DFT results

formula; symmetry; system; theory; remark; result; experiment
TaVO5; No. 107; -; PBE; doubtful: it includes the strain energy of another functional's geometry; ΔHf -2.4 eV atom⁻¹; -
WMo3S2Te6; No. 44; -; PBE; -; electron effective mass 0.49 mₑ; -
CdAs; Pbca; -; r2SCAN; -; volume 24 Å3/atom; -
β-MgCl2; No. 164; +1% biaxial strain parallel to (0001); GW (G₀W₀@PBE); -; theoretical lowest direct band-gap energy E_dir 7.979 eV; unstrained MgCl2 (R-3m): band gap 9.2 eV
Sr2TlAsI2; P-6m2; -; PW91; -; theoretical band-gap energy 0.3 eV; -
GeSe; -; atomically thin sheet; HSE06; -; EA 3.2 eV; -
alpha-Li3N; -; -; PBE; doubtful; static relative permittivity 11; static permittivity 6 (along c, infrared reflectivity)
Ti2VS4Se2; -; atomically thin sheet; LDA; -; magnetic moment 0.0 μB/atom; -
Sc3W3Sb2; No. 38; at p = 2 GPa; optB88-vdW; -; volume 19 Å3/atom; -
Al3As2Sb; No. 156; -; SevenNet-l3i5 (machine-learned potential); -; minimum optical phonon frequency ω_min at the Γ point (imaginary modes negative) 36.68 cm^-1; -
BaSr2Nb3O9; P4/mmm; +2.4% biaxial strain in the (110) plane; PET-OMat-S (machine-learned potential); -; "E(ε) − E(0) 12.64 meV/atom; mean in-plane stress (negative in compression) 5.970 GPa"; -
NaCu3O2; No. 166; -; PBE; -; reciprocal of the direction-averaged inverse hole effective mass 0.832 mₑ; -
FeF3; No. 221; -0.8% biaxial strain parallel to (001); r2SCAN; -; theoretical band-gap energy 1.0 eV; -
CoAl; P213; +4.5% biaxial strain in the (111) plane; PBEsol; -; "N(E) within ~0.2 eV of EF 0.936 states/eV per atom; mean in-plane stress (negative in compression) 11.38 GPa"; -
WMoSe4; No. 59; -0.5% [010] uniaxial strain; HSE06+D3(BJ)-ATM; -; theoretical lowest direct band-gap energy E_dir 1.591 eV; unstrained WMoSe4 (alloy, P63/mmc): smallest direct gap 1.56 eV (optical absorption at room temperature)
AlB3N3P; No. 8; +3% biaxial strain parallel to (001); MS2; -; theoretical band-gap energy 1.5 eV; -
InGaAs2; No. 156; -; PBE; -; "lattice parameter a 4.210 Å; length of lattice vector c 13.91 Å; density ρ 5.202 g/cm^3; mean distance to the closest neighbouring atom 2.558 Å; distance from arsenic to the closest atom in its first coordination shell 2.504 Å; longest As bond length in the first coordination shell 2.676 Å"; -
MgZnO2; No. 156; -3% biaxial strain parallel to (10-10); PBEsol; -; electron effective mass 0.30 mₑ; -
TlBiS2; No. 166; -; GW (G₀W₀@PBE); -; theoretical band-gap energy 0.5 eV; band gap 0.4 eV
CrO3; No. 40; -; r²SCANh; -; theoretical lowest direct band-gap energy E_dir 2.986 eV; optical gap 2.0 eV
CuNiAuZn; No. 216; -; PET-OMat-S (machine-learned potential); -; "c11 127.6 GPa; c12 147.2 GPa; c44 66.58 GPa"; -
CrAs; No. 194; -; optB88-vdW; -; magnetic moment 1.2 μB/atom; CrAs (zincblende, F-43m): saturation moment per atom 1.5 μB (film, 300 K, epitaxial on GaAs(001), field in plane, SQUID magnetometry)
SnGeSi6; No. 1; ordering with P1 symmetry, 67% of pairs unlike; GFN1-xTB (tight binding); -; volume 23 Å3/atom; -
Cd3ZnS4; No. 156; +1.2% biaxial strain parallel to (0001); PBE; -; "reciprocal of the direction-averaged inverse hole effective mass 0.345 mₑ; E(ε) − E(0) 2.114 meV/atom; mean in-plane stress (negative in compression) 1.061 GPa"; -
LiZnB2; No. 187; at p = 2 GPa; PBE; -; volume 10 Å3/atom; -
ReSSe; R3m; -; PBE+D3(BJ); -; volume 18 Å3/atom; -
K8SeO3; No. 221; -; PBEsol; -; theoretical lowest direct band-gap energy E_dir 1.358 eV; -
Hf3Zr2TiN6; No. 12; +1.2% [001] uniaxial strain; PET-OMAD-S (machine-learned potential); -; volume 11 Å3/atom; -
Mg2TiO4; No. 227; at p = 10 GPa; PBEsol+U; -; theoretical lowest direct band-gap energy E_dir 5.012 eV; -
L12 LaSn3; No. 221; -; PET-OMAD-S (machine-learned potential); -; "polycrystalline longitudinal sound velocity 3.228 km s⁻¹; polycrystalline shear wave velocity 1.462 km s⁻¹; Debye temperature from elastic constants 164.4 K"; Debye temperature 205 K (calorimetric, experimental value quoted from Bucher et al.)
Au2InSb; No. 11; cell parameters taken from Ni2InSb; PBEsol; doubtful; N(E) within ~0.2 eV of EF 0.359 states/eV per atom; -
O3-NaCrO2; No. 166; cell parameters taken from NaMoO2; r2SCAN; -; max. atomic spin moment ms 2.846 Bohr magnetons; -